Simulation summary

Calculations on Rb3MnO4 [I-42m] with TM yield a computed band gap of 1.58 eV.
Calculations on ZnHf4In5 [P4/mmm] with vdW-DF3-opt2 yield a density of states within about 0.2 eV of the Fermi level of 0.553 states/eV per atom.
With HSE12s, we obtain for FeO6Sr2W [No. 225] (spins alternating (111) planes) (remark: doubtful: the run may have ended in a false, metastable or unconverged electronic or spin state) a largest spin moment on one atom of 0.000 μB. Experimentally, FeO6Sr2W (P21/c) has an ordered moment of 3.86 μB (for Fe, 10 K, neutron powder diffraction).
With HSE06 hybrid DFT, we obtain for Al5As3Se3 [No. 25] (at 0.5 GPa) a computed band gap of 2.09 eV.
Calculations on Ag2Cu4Ni3Sn3 [No. 156] with PET-OMat-S (machine-learned potential) yield a bulk modulus of 116 GPa.
With DFT (PBEsol), we obtain for In5LiS4Se4 [No. 111] (+2% uniaxial strain along [110], other dimensions held) an electron effective mass of 0.15 m_e.
With DFT (PBEsol), we obtain for Ir3Pt3W2 [No. 187] a formation energy of -0.24 eV/atom.
With MS0, we obtain for Mg6O8Sn [No. 225] (-0.75% biaxial strain in the (001) plane) an electron effective mass of 0.36 m_e.
Calculations on Ga2N4SnZn [No. 6] with PET-MAD-S 1.6 (machine-learned potential) (remark: without LO-TO splitting) yield a highest zone-center phonon of 711 cm-1.
With r2SCAN meta-GGA, we obtain for CuGaSeTe [No. 160] a computed band gap of 0.00 eV. As measured, CuGaSeTe (I-42d) has a band gap of 1.5 eV (film, optical transmittance and reflectance).
Calculations on CLiNO [No. 160] with DD-RSH-CAM yield a computed band gap of 8.83 eV.
With SevenNet-l3i5 (machine-learned potential), we obtain for MgPb4SeTe4 [No. 139] a formation energy of -0.49 eV/atom.
Calculations on Ag7Rh [No. 225] with r2SCAN meta-GGA yield a density of states within about 0.4 eV of the Fermi level of 0.399 states/eV per atom, a shear modulus (Hill average) of 32.45 GPa, a Young's modulus (Hill average) of 89.19 GPa, an elastic constant C11 of 173.7 GPa, an elastic constant C12 of 74.48 GPa and an elastic constant C13 of 106.8 GPa.
Calculations on CuInNi8Sn2 [No. 156] with MACE-MPA-0 (machine-learned potential) yield a formation energy of -0.07 eV/atom.
With DFT (PBEsol), we obtain for Al5Pt3 [No. 65] a bulk modulus of 167 GPa.
Calculations on rock-salt CdS [Fm-3m] (-1.5% biaxial strain in the (110) plane) with r2SCAN meta-GGA yield a volume of 20.0 Å³/atom. Experiment gives unstrained CdS (F-43m) a volume of 24.81 Å³/atom (diffraction).
With r2SCAN+D3(BJ), we obtain for NbMoSe4 [P-3m1] (+1.5% uniaxial strain along [11-20], other dimensions held) a computed band gap of 0.00 eV.
With r2SCAN+SOC, we obtain for ordered InP0.5Sb0.5 [No. 156] a volume of 30.3 Å³/atom.
With rSCAN, we obtain for CdGeTeO6 [P-31m] (remark: doubtful: it includes the strain energy of another functional's geometry) an energy relative to the P312 order of 232.7 meV/atom.
With DFT-LDA, we obtain for MoNbO8Ti2 [No. 21] (-4.5% biaxial strain in the (001) plane) a magnetic moment of 0.18 μB/atom.
With TASK, we obtain for Cs2MnO4Rb [No. 44] (spins up-up-down) a largest spin moment on one atom of 1.929 μB.
With LAK, we obtain for AlMg2Pd [No. 123] (-1.2% uniaxial strain along [100]) a volume of 17.2 Å³/atom.
With r2SCAN meta-GGA, we obtain for Ag2O4SiZn [No. 7] (-1.6% biaxial strain in the (001) plane) a volume of 12.8 Å³/atom. Experimentally, unstrained Ag2O4SiZn (Pc) has a volume of 12.98 Å³/atom (diffraction).
Calculations on Ba3Ca2Nb4O15 [No. 156] with TASK yield an electron effective mass of 1.07 m_e.
With r2SCAN meta-GGA, we obtain for Al3GeMnSiY3 [No. 174] (no spin) (remark: doubtful: it includes the strain energy of another functional's geometry) an energy relative to the ferromagnetic start of 755.8 meV per Mn atom.
Calculations on ClHMg [No. 194] with DFT (PBEsol) yield a hole mass (harmonic mean over directions) of 0.800 m_e.
Calculations on SSe [No. 5] with r2SCAN+D3(BJ) yield a computed smallest direct gap of 1.842 eV.
Calculations on Ge2Si11C [Imm2] (at 6 GPa) with SCAN+rVV10 yield a density of states within about 0.4 eV of the Fermi level of 0.046 states/eV per atom.
With rVV10, we obtain for CSe2 [No. 136] a computed smallest direct gap of 1.963 eV.
With DFT (PBEsol), we obtain for CrCu2Pd [No. 225] (remark: not the ground state; without LO-TO splitting) a highest zone-center phonon of 235 cm-1.
With AM05, we obtain for Co4Ir3Ru [No. 12] (spins 120° spiral) a largest spin moment on one atom of 0.525 μB.
With r2SCAN meta-GGA, we obtain for W3Co3Pt2 [Pmm2] a density of states within about 0.2 eV of the Fermi level of 0.701 states/eV per atom, a spin polarisation near the Fermi level of -30.55 % and a largest spin moment on one atom of 2.019 μB.